Calculated properties

Crystal	Symmetry	System	experimental value	Functional	Remark	Result
KNiSnO₄	Pnma	-	-	PBE+U	-	lattice constant a 7.578 Å; lattice constant b 6.305 Å; lattice constant c 9.382 Å
WC-type NbN	P6̄m2	(0001) biaxial strain, ε = -1.6%	unstrained NbN (P-6m2): a = 2.94, c = 2.79 Å (diffraction); unstrained NbN (rock salt (B1), Fm-3m): density = 8.48 g/cm³ (X-ray density)	PBE	-	lattice constant a 2.912 Å; lattice constant c 2.898 Å; density 8.341 g/cm³; mean distance to the nearest neighbour 2.220 Å; shortest distance from Nb to its first shell of neighbours 2.220 Å; longest distance from Nb to its first shell of neighbours 2.220 Å
CdSnSb2	I-42d	-	-	r2SCAN	-	lattice constant a 6.571 Å; lattice constant c 12.97 Å; density 5.629 g/cm³; mean distance to the nearest neighbour 2.830 Å; shortest distance from Cd to its first shell of neighbours 2.827 Å; longest distance from Cd to its first shell of neighbours 2.827 Å
Hf2TiVN4	P4mm	at 8 GPa	-	r2SCAN	-	lattice constant a 3.071 Å; lattice constant c 8.680 Å; density 10.38 g/cm³; mean distance to the nearest neighbour 2.064 Å; shortest distance from Hf to its first shell of neighbours 2.067 Å; longest distance from Hf to its first shell of neighbours 2.338 Å
IrNi3Si4	Pm	+1% biaxial strain in the (100) plane	-	PBE	-	lattice constant a 5.209 Å; lattice constant b 3.394 Å; lattice constant c 5.891 Å; density 7.663 g/cm³; mean distance to the nearest neighbour 2.330 Å; shortest distance from Ir to its first shell of neighbours 2.368 Å
ordered SnS₁.₂₅Se₀.₇₅	P3m1	(0001) biaxial strain, ε = -0.5%	-	PBE+D3(BJ)	-	lattice constant a 3.711 Å; lattice constant c 23.74 Å; density 5.114 g/cm³; mean distance to the nearest neighbour 2.629 Å; shortest distance from S to its first shell of neighbours 2.593 Å; longest distance from S to its first shell of neighbours 2.600 Å
ordered SnS₀.₇₅Se₁.₂₅	Cm	(010) biaxial strain, ε = -1.5%	-	rev-vdW-DF2	-	lattice constant a 24.56 Å; lattice constant b 3.829 Å; lattice constant c 6.477 Å; density 5.459 g/cm³; mean distance to the nearest neighbour 2.647 Å; shortest distance from S to its first shell of neighbours 2.596 Å
MgZn₆O₇	Cm	(001) biaxial strain, ε = +1.5%	-	PBE	-	lattice constant a 11.01 Å; lattice constant b 3.325 Å; lattice constant c 9.586 Å; density 5.021 g/cm³; mean distance to the nearest neighbour 2.004 Å; shortest distance from O to its first shell of neighbours 1.990 Å
PtCoOSe	R3m	+3% axial strain in the [112̄0] direction	-	PBE	-	lattice constant a 3.132 Å; lattice constant c 19.91 Å; density 10.07 g/cm³; mean distance to the nearest neighbour 2.072 Å; shortest distance from Co to its first shell of neighbours 2.050 Å; longest distance from Co to its first shell of neighbours 2.254 Å
WMoSe2Te2	P-6m2	-1.5% biaxial strain in the (0001) plane	-	PBE+D3(BJ)	-	lattice constant a 3.337 Å; lattice constant c 13.29 Å; density 8.978 g/cm³; mean distance to the nearest neighbour 2.622 Å; shortest distance from W to its first shell of neighbours 2.703 Å; longest distance from W to its first shell of neighbours 2.703 Å
Al₂NP	P3m1	-	-	PBEsol	-	lattice constant a 3.460 Å; lattice constant c 5.764 Å; density 2.749 g/cm³; mean distance to the nearest neighbour 2.025 Å; shortest distance from N to its first shell of neighbours 1.899 Å; longest distance from N to its first shell of neighbours 2.053 Å
CoPt₃GeSi₃	Pm	+1.5% axial strain in the [100] direction	-	PBE	-	lattice constant a 5.586 Å; lattice constant b 3.536 Å; lattice constant c 5.997 Å; density 11.23 g/cm³; mean distance to the nearest neighbour 2.403 Å; shortest distance from Ge to its first shell of neighbours 2.445 Å
rock-salt BaO	-	-	a = 5.52 Å (sodium chloride structure, 298 K), density = 5.992 g/cm³ (cubic, single crystal, 298 K)	r2SCAN	-	lattice constant a 5.544 Å; density 5.977 g/cm³; mean distance to the nearest neighbour 2.772 Å
Ta2W2MoC5	C2	at 8 GPa	-	PBEsol	-	lattice constant a 6.354 Å; lattice constant b 5.064 Å; lattice constant c 6.497 Å; density 14.07 g/cm³; mean distance to the nearest neighbour 2.173 Å
TlPO3	P-421c	-1% uniaxial strain along [001]	unstrained TlPO3 (P-421c): a = 7.635, c = 11.087 Å	PBEsol	-	lattice constant a 7.604 Å; lattice constant c 10.96 Å; density 5.939 g/cm³; mean distance to the nearest neighbour 1.774 Å; shortest distance from P to its first shell of neighbours 1.497 Å; longest distance from P to its first shell of neighbours 1.627 Å
Bi2FeAlO6	R3	+1.5% uniaxial strain along [0001]	-	PBEsol	not the ground state	lattice constant a 5.462 Å; lattice constant c 13.76 Å; density 8.362 g/cm³; mean distance to the nearest neighbour 1.993 Å; shortest distance from O to its first shell of neighbours 1.884 Å; longest distance from O to its first shell of neighbours 1.982 Å
RbCuAlN₂	P4̄m2	(001) biaxial strain, ε = -1%	-	PBE	-	lattice constant a 3.648 Å; lattice constant c 6.381 Å; density 3.990 g/cm³; mean distance to the nearest neighbour 2.191 Å; shortest distance from Cu to its first shell of neighbours 1.982 Å; longest distance from Cu to its first shell of neighbours 1.982 Å
CsMgFeF₆	Imma	-	-	PBE+U	-	lattice constant a 7.358 Å; lattice constant b 7.491 Å; lattice constant c 10.51 Å
Sc₂AgTiN₄	P6̄m2	(0001) biaxial strain, ε = -0.5%	-	PBEsol	-	lattice constant a 3.559 Å; lattice constant c 9.225 Å; density 4.949 g/cm³; mean distance to the nearest neighbour 2.039 Å; shortest distance from Ag to its first shell of neighbours 2.055 Å; longest distance from Ag to its first shell of neighbours 2.055 Å
3C-SiC	-	(111) biaxial strain, ε = +1.5%	unstrained SiC (3C, F-43m): a = 4.359 Å (300 K); unstrained SiC (β, zincblende, F-43m): density = 3.217 g/cm³ (x-ray)	PBE	-	lattice constant a 4.418 Å; density 3.090 g/cm³; mean distance to the nearest neighbour 1.898 Å; shortest distance from C to its first shell of neighbours 1.898 Å; longest distance from C to its first shell of neighbours 1.918 Å; strain normal to the (111) plane -0.287 %
PtNiGa₂	P4/mmm	-	-	PBEsol	-	lattice constant a 3.016 Å; lattice constant c 5.851 Å; density 12.27 g/cm³; mean distance to the nearest neighbour 2.553 Å; shortest distance from Ni to its first shell of neighbours 2.518 Å; longest distance from Ni to its first shell of neighbours 2.518 Å
Sn₇Si₅	P3m1	-2.4% axial strain in the [112̄0] direction	-	PBEsol	-	lattice constant a 4.257 Å; lattice constant c 21.54 Å; density 4.858 g/cm³; mean distance to the nearest neighbour 2.579 Å; shortest distance from Sn to its first shell of neighbours 2.585 Å; longest distance from Sn to its first shell of neighbours 2.785 Å
NbAlN2	P-3m1	-	-	PBE	-	lattice constant a 2.907 Å; lattice constant c 5.354 Å; density 6.268 g/cm³; mean distance to the nearest neighbour 2.098 Å; shortest distance from N to its first shell of neighbours 2.046 Å; longest distance from N to its first shell of neighbours 2.256 Å
SrFe2ZrO6	P4/mmm	-	-	LDA	-	lattice constant a 3.658 Å; lattice constant c 7.370 Å; density 6.508 g/cm³; mean distance to the nearest neighbour 1.975 Å; shortest distance from O to its first shell of neighbours 1.834 Å; longest distance from O to its first shell of neighbours 1.855 Å
ordered Cd₀.₆Zn₀.₄S	R3m	-	-	PBE	-	lattice constant a 4.046 Å; lattice constant c 50.05 Å; density 4.411 g/cm³; mean distance to the nearest neighbour 2.439 Å
V₂S₅	I4/mmm	P = 1.5 GPa	V2S5 (phase not stated) at ambient pressure: density = 3 g/cm³ (specific gravity)	PBE	-	lattice constant a 6.113 Å; lattice constant c 10.65 Å; density 2.187 g/cm³; mean distance to the nearest neighbour 2.185 Å; shortest distance from V to another atom 2.130 Å
CoNiSi4	C2/m	+1% biaxial strain in the (001) plane	-	LDA	-	lattice constant a 12.57 Å; lattice constant b 3.788 Å; lattice constant c 6.449 Å; density 5.063 g/cm³; mean distance to the nearest neighbour 2.287 Å; shortest distance from Co to its first shell of neighbours 2.269 Å
CsCl-type IrAl	-	P = 4 GPa	IrAl (B2, Pm-3m) at ambient pressure: a = 2.987 Å (Ir-rich, nominal 49 at.% Al, powder metallurgy alloy, XRD); IrAl (Pm-3m) at ambient pressure: density = 13.709 g/cm³ (X-ray)	r2SCAN	-	lattice constant a 2.979 Å; density 13.77 g/cm³; mean distance to the nearest neighbour 2.580 Å; shortest distance from Ir to its first shell of neighbours 2.580 Å; longest distance from Ir to its first shell of neighbours 2.580 Å; change in volume -1.518 %
ZrTi₃Ge₄Si₄	C2	+1% axial strain in the [001] direction	-	r2SCAN	-	lattice constant a 8.528 Å; lattice constant b 4.980 Å; lattice constant c 8.845 Å; density 5.638 g/cm³; mean distance to the nearest neighbour 2.596 Å; shortest distance from Ti to its first shell of neighbours 2.607 Å
SnGe₇Si₄	P3m1	(0001) biaxial strain, ε = +2%	-	PBEsol	-	lattice constant a 4.073 Å; lattice constant c 19.66 Å; density 4.346 g/cm³; mean distance to the nearest neighbour 2.454 Å; shortest distance from Ge to its first shell of neighbours 2.411 Å; longest distance from Ge to its first shell of neighbours 2.489 Å
Ni3Cu2SnO8	P63mc	-	-	PBE+U	-	lattice constant a 5.945 Å; lattice constant c 9.957 Å
CdMnSeTe	R3m	ferromagnetic configuration	-	PBEsol	-	lattice constant a 4.362 Å; lattice constant c 21.13 Å; density 5.352 g/cm³; mean distance to the nearest neighbour 2.622 Å